## Ge3HfTi2O9 (Cmmm), at p = 2 GPa
TPSS results
calculated lowest direct band-gap energy E_dir: 2.255 eV

## BiSbSe2Te (R3m)
GW (G₀W₀@PBE) results
calculated lowest direct band-gap energy E_dir: 0.381 eV
expt.: BiSbSe2Te (tetradymite solid solution, R-3m): band gap = 0.3 eV (77 K, scanning tunneling spectroscopy)

## gamma-Si3N4
GLLB-SC results
calculated lowest direct band-gap energy E_dir: 5.805 eV
expt.: band gap = 5.05 eV (γ, spinel, direct)

## SiGe (Imm2), -0.5% biaxial strain in the (010) plane
GFN1-xTB (tight binding) results
calculated lowest direct band-gap energy E_dir: 0.238 eV

## SnSi4C5 (Imm2), at p = 4 GPa
GFN1-xTB (tight binding) results
calculated lowest direct band-gap energy E_dir: 1.864 eV

## Bi2SbAsSe3Te3, sheet, +2% biaxial strain in its plane
HSE06 results
calculated lowest direct band-gap energy E_dir: 1.302 eV

## KH (Fm-3m)
rSCAN results
calculated lowest direct band-gap energy E_dir: 3.811 eV

## SrK4Se2F2 (P4/mmm)
PBE0@PBE results
calculated lowest direct band-gap energy E_dir: 2.942 eV

## In4P3As (Amm2)
r²SCAN0 results
calculated lowest direct band-gap energy E_dir: 1.810 eV

## Mg2Cd4SeTe5 (Pmm2)
revPBE results
calculated lowest direct band-gap energy E_dir: 1.253 eV

## Al2GaInN4 (P-6m2), at p = 6 GPa
HSE06@PBE results
calculated lowest direct band-gap energy E_dir: 3.135 eV

## Ga8P5As3 (Pm)
PBE0@PBE results
calculated lowest direct band-gap energy E_dir: 2.299 eV

## SnGe2Si2 (Cm), (001) biaxial strain, ε = +1.5%
HSE06@PBE results
calculated lowest direct band-gap energy E_dir: 1.063 eV

## SnHfO4 (P-4m2), at p = 3 GPa
LAK results
calculated lowest direct band-gap energy E_dir: 2.818 eV

## Sn4S5Se2Te (Cm)
rSCAN results
remark: doubtful: the gap is so narrow that the bands may be crossed or inverted
calculated lowest direct band-gap energy E_dir: 0.187 eV

## zinc-blende BeSe (F-43m)
GW (G₀W₀@PBE) results
calculated lowest direct band-gap energy E_dir: 5.654 eV
expt.: smallest direct gap = 5.5 eV (zincblende, direct gap at zone centre)

## InYN2 (I41/amd)
HSE06@PBE results
calculated lowest direct band-gap energy E_dir: 2.448 eV

## SnSiO4 (P21/c), at 4 GPa
HSE06@PBE results
calculated lowest direct band-gap energy E_dir: 4.167 eV

## GeSi5 (P3m1)
r2SCAN results
calculated lowest direct band-gap energy E_dir: 1.677 eV

## Zn2SrP2 (P-3m1), [11-20]–[0001] shear strain: +1.5%
HSE06@PBE results
calculated lowest direct band-gap energy E_dir: 1.768 eV
expt.: unstrained Zn2SrP2 (P-3m1): smallest direct gap = 1.89 eV (powder, diffuse reflectance)

## berlinite-type GaPO4
HSE06@PBE results
calculated lowest direct band-gap energy E_dir: 6.447 eV
expt.: band gap = 7.1 eV

## AlBAs2 (R3m), constrained to the AlBP2 lattice
PBE results
remark: doubtful: the gap is so narrow that the bands may be crossed or inverted
calculated lowest direct band-gap energy E_dir: 0.952 eV

## InGaO3 (R32), +1.5% shear strain between [0001] and [1-100]
HSE06@PBE results
calculated lowest direct band-gap energy E_dir: 3.098 eV
expt.: unstrained InGaO3 (β-Ga2O3 type, C2/m): band gap = 3.3 eV (approximate)

## O1-NiO2 (P-3m1), -0.5% biaxial strain in the (0001) plane
PBE0 results
calculated lowest direct band-gap energy E_dir: 3.214 eV